First-principles data

With HSE06, we obtain for rhombohedral CdZn4Se5 (space group R3m) (keeping the CdZn4S5 lattice) a computed Eg^dir of 2.413 eV. In the lab, Cd0.2Zn0.8Se (alloy, zincblende, F-43m) shows a band gap of 2.37 eV (film, 300 K, spectroscopic ellipsometry).
With LDA, we obtain for anatase TiO2 (space group I41/amd) a computed Eg^dir of 2.386 eV. In experiments on it, the smallest direct gap is 3.98 eV (anatase, experiment quoted from earlier work).
Calculations on cuprite (red copper oxide) (applied [110]–[001] shear of +1.5%) with SOGGA yield a computed Eg^dir of 0.526 eV. In the lab, unstrained Cu2O (Pn-3m) shows a band gap of 2.2 eV (0 K).
Calculations on monoclinic Be2ZnSe3 (space group Cc) ((001)-plane biaxial strain: +3.6%, cell clamped out of plane) with HSE06 yield a computed Eg^dir of 3.521 eV.
With HSE06, we obtain for tetragonal CuAgCl2 (space group P-4m2) a computed Eg^dir of 1.977 eV.
With PBE0, we obtain for RuAsSe (space group P21/c) a computed Eg^dir of 2.252 eV.
Calculations on wurtzite aluminium arsenide (at 3 GPa) with HSE06 yield a computed Eg^dir of 2.677 eV. When AlAs (F-43m) at ambient pressure is measured, the smallest direct gap is 3.0 eV (approximate).
With HSE06, we obtain for cubic Fr2TlInI6 (space group Fm-3m) (keeping the Fr2TlInBr6 lattice) a computed Eg^dir of 1.888 eV.
Calculations on rocksalt cadmium monosulfide (-1% axial strain in the [111] direction) with HSE06 yield a computed Eg^dir of 2.547 eV. In the lab, unstrained CdS (P63mc) shows a band gap of 2.4 eV (bulk).
With HSE06, we obtain for wolframite-type indium orthotantalate (+1% (001) biaxial strain) a computed Eg^dir of 5.492 eV, a total energy per atom referenced to zero strain of 2.234 meV/atom and an average in-plane stress (tensile positive) of 2.922 GPa.
With PBEsol, we obtain for B8 beryllium selenide a computed Eg^dir of 2.395 eV. As measured, BeSe (zincblende, F-43m) has a smallest direct gap of 5.5 eV (direct gap at zone centre).
With DD-RSH-CAM, we obtain for rhombohedral CaZn3SeTe3 (space group R3m) (at 6 GPa) a computed Eg^dir of 3.163 eV.
Calculations on rhombohedral GeSi3 (space group R3m) with HSE06 yield a computed Eg^dir of 1.859 eV.
With ωB97X, we obtain for orthorhombic KLa2F7 (space group Cmmm) a computed Eg^dir of 12.55 eV.
With RS-DDH, we obtain for MgIn2SiO6 (space group R-3) a computed Eg^dir of 4.613 eV.
Calculations on tetragonal dilithium peroxide (space group P42/mnm) with HSE06 yield a computed Eg^dir of 5.907 eV. When LiO (P63/mmc) is measured, the optical gap is 3.0 eV (powder, 295 K, UV/Vis diffuse reflectance).
With r2SCANh+SOC, we obtain for rhombohedral InGa4Al3As8 (space group R3m) a computed Eg^dir of 1.202 eV.
Calculations on rhombohedral Cu3TaS3Te (space group R3m) (applied [0001]–[1-100] shear of +3.38%) with HSE06 yield a computed Eg^dir of 3.027 eV, a total energy per atom referenced to zero strain of 2.363 meV/atom and a σ_shear of 0.975 GPa.
Calculations on GeCu2O4 (space group C2/c) (-1.2% uniaxial strain along [100]) with HSE06 yield a computed Eg^dir of 3.764 eV, a maximum spin magnetic moment on a single atom of 0.760 Bohr magnetons, a total energy per atom referenced to zero strain of 1.345 meV/atom and a uniaxial stress (tension positive) of -3.211 GPa. As measured, unstrained GeCu2O4 (I41/amd) has an ordered moment of 0.89 μB (for Cu, 2 K, neutron powder diffraction).
Calculations on monoclinic Zn2Si2PAs3 (space group C2) (+2% (001) biaxial strain) with GW (G₀W₀@r2SCAN) yield a computed Eg^dir of 1.748 eV.
With evGW0@r2SCAN, we obtain for cubic Mg6GeO8 (space group Fm-3m) (at 6 GPa) a computed Eg^dir of 7.764 eV.
Calculations on KBa2SbO5 (space group Immm) (on the lattice of KBa2BiO5) with evGW@r2SCAN yield a computed Eg^dir of 4.459 eV.
With N12-SX, we obtain for orthorhombic RbO2Cl (space group Cmcm) ((001)-plane biaxial strain: +1%, cell clamped out of plane) a computed Eg^dir of 4.837 eV.
Calculations on MgZnO2 (space group Pmn21) with HSE06 yield a computed Eg^dir of 3.508 eV. When MgZnO2 (alloy, P63mc) is measured, the band gap is 4.5 eV (film).
Calculations on monoclinic Ba2SnPbO6 (space group C2/m) (-2% axial strain in the [100] direction) with DD-r2SCANH yield a computed Eg^dir of 2.115 eV.
With GW (G₀W₀@HSE06), we obtain for trigonal CsPbTlCl6 (space group P312) a computed Eg^dir of 5.018 eV.
Calculations on triclinic AgSnF3 (space group P1) with HSE06 yield a computed Eg^dir of 3.550 eV.
With rev-vdW-DF2, we obtain for hexagonal Al5C3N (space group P63mc) (+1% axial strain in the [11-20] direction) a computed Eg^dir of 1.669 eV.
Calculations on cubic NbPtGa (space group F-43m) (+2% axial strain in the [001] direction) with MS-PBEl yield a computed Eg^dir of 0.542 eV.
With DD-RSH-CAM, we obtain for CdZn2Te3 (space group Cc) (-1.5% biaxial strain in the (001) plane) a computed Eg^dir of 2.305 eV.
Calculations on rhombohedral KHBr2 (space group R-3m) (-3.6% axial strain in the [1-100] direction) with HSE06 yield a computed Eg^dir of 5.596 eV, a total energy per atom referenced to zero strain of 0.771 meV/atom and a uniaxial stress (tension positive) of -0.141 GPa.
Calculations on Li2TlI3 (space group P-4m2) with LDA yield a computed Eg^dir of 3.002 eV.